DFT results

- RbSb (P212121), geometry from r2SCAN plus rVV10 nonlocal correlation: DD-r²SCANH with spin-orbit coupling computed band gap 1.4 eV; vs experimental value: band gap 0.88 eV
- Ni2VGa (Fm-3m): r²SCAN+D4 volume 12 Å³/atom; vs experimental value: volume 12.23 Å³/atom (diffraction)